Computed values

antimony(III) phosphate (space group Cmcm)
functional: r²SCAN+rVV10
volume per atom: 13.5 A^3/atom

PbHfO₄ (space group Pmmm)
functional: LDA
volume per atom: 13.0 A^3/atom

Rh7Ga (space group Fm-3m), +2.4% uniaxial strain along [001]
functional: GFN1-xTB (tight binding)
volume per atom: 13.7 A^3/atom

GaZnSbS (space group Cm)
functional: r²SCAN
volume per atom: 24.4 A^3/atom

Cd₅SSe₃Te (space group R3m), -2.4% uniaxial deformation along [11-20]
functional: PBE0+SOC
volume per atom: 29.1 A^3/atom

InAuPtSr (space group R3m)
functional: r²SCAN
volume per atom: 24.6 A^3/atom

fluorite-type strontium dichloride
functional: PBEsol
volume per atom: 27.5 A^3/atom
experiment: volume = 28.23 Å³/atom (diffraction)

Zr5Zn (space group P4/mmm)
functional: PBEsol
volume per atom: 20.9 A^3/atom

Rh₃Hf₂Y (space group P4/mmm)
functional: PET-OMAD-S (machine-learned potential)
volume per atom: 17.8 A^3/atom

TiSiC2 (space group P-4m2), -0.5% uniaxial strain along [110]
functional: PET-MAD-S 1.6 (machine-learned potential)
volume per atom: 11.7 A^3/atom

Sr2CdSb2 (space group Cmc21), +0.5% uniaxial strain along [001]
functional: PET-MAD-S 1.6 (machine-learned potential)
volume per atom: 33.8 A^3/atom

FeMnB₂ (space group Amm2), (001) plane strained biaxially by +4.5%
functional: PBEsol
volume per atom: 8.4 A^3/atom

TiZnAg₂S₄ (space group I-4)
functional: PBEsol
volume per atom: 21.0 A^3/atom

PbSrSO₆ (space group P312)
functional: PBEsol
volume per atom: 13.4 A^3/atom

MgAg2SnSe4 (space group I-42m), +0.5% biaxial strain in the (100) plane
functional: SevenNet-l3i5+D3(BJ) (machine-learned potential)
volume per atom: 27.2 A^3/atom

CuGeBi (space group F-43m)
functional: PET-OMat-S (machine-learned potential)
volume per atom: 22.2 A^3/atom

Cd4SeSPo2 (space group I-4)
functional: optB88-vdW
volume per atom: 33.7 A^3/atom

Cu₂Pd₃Ge (space group Cmmm), -2% uniaxial deformation along [010]
functional: r²SCAN
volume per atom: 13.6 A^3/atom

Zr₂SnS₃Se₃ (space group P3m1)
functional: vdW-DF3-opt2
volume per atom: 24.0 A^3/atom

magnesium boronitride (space group P4/mmm)
functional: PBEsol
volume per atom: 10.6 A^3/atom
experiment: Mg3BN3 (P63/mmc): volume = 12.46 Å³/atom (diffraction)

InB₃Sb₄ (space group Cm)
functional: MACE-MPA-0 (machine-learned potential)
volume per atom: 21.9 A^3/atom

Ca₂SiF₈ (space group C2/m)
functional: SevenNet-0 (machine-learned potential)
volume per atom: 12.8 A^3/atom

ZrHf₂S₄Se₂ (space group Cm)
functional: r²SCAN+rVV10
volume per atom: 23.5 A^3/atom

TiNbRu3Ga (space group Amm2), +1.5% uniaxial strain along [001]
functional: vdW-DF2
volume per atom: 15.9 A^3/atom